Calculated properties

According to HSE06 hybrid DFT, Cu2GeSeS2 (space group Cc) has a calculated VBM–CBM gap of 1.09 eV.

According to HSE06 hybrid DFT, Th2K2Se5 (space group Cmcm) has a calculated VBM–CBM gap of 2.78 eV.

According to r²SCAN+rVV10, W4Sr7O19 (space group C2/m) has a calculated VBM–CBM gap of 3.22 eV.

According to r²SCAN+rVV10, ordered Mg0.2Cd0.8Te (space group P3m1) has a calculated VBM–CBM gap of 1.39 eV.

At the r2SCAN meta-GGA level, SrNb2O6 (strontium metaniobate) (space group Pbcn) shows a calculated VBM–CBM gap of 4.26 eV. As measured, SrNb2O6 (P21/c) has a band gap of 4.18 eV (powder, UV-vis diffuse reflectance absorption edge).

At the r²SCAN+D4 level, ZrS5 (space group Cmcm) shows a calculated VBM–CBM gap of 0.00 eV.

According to HSE06 hybrid DFT, NpHg2O4 (space group P-1) has a calculated VBM–CBM gap of 2.08 eV.

At the HSE06 hybrid DFT level, RhSc15Zn8O32 (space group R-3m) shows a calculated VBM–CBM gap of 4.22 eV.

At the HSE06 hybrid DFT level, AlCd2AgTe4 (space group I-42m) shows a calculated VBM–CBM gap of 1.83 eV.

According to HSE06 hybrid DFT, InBa4SbO8 (space group Cmmm) has a calculated VBM–CBM gap of 4.22 eV.

According to HSE06 hybrid DFT, GdTa3O9 (space group P21/m) has a calculated VBM–CBM gap of 4.92 eV.

At the HSE06 hybrid DFT level, InSbTe3 (space group R3m) shows a calculated VBM–CBM gap of 0.31 eV.

According to HSE06 hybrid DFT, Nb2SmN4 (space group Pnma) (remark: 4f levels left out) has a calculated VBM–CBM gap of 0.00 eV.

At the HSE06 hybrid DFT level, Sc3SbO7 (space group C2221) shows a calculated VBM–CBM gap of 5.22 eV.

At the HSE06 hybrid DFT level, Y3RuP4O16 (space group P1) shows a calculated VBM–CBM gap of 3.00 eV.

At the r2SCAN meta-GGA level, Mg3Zn12SiTe16 (space group I-4m2) shows a calculated VBM–CBM gap of 0.58 eV.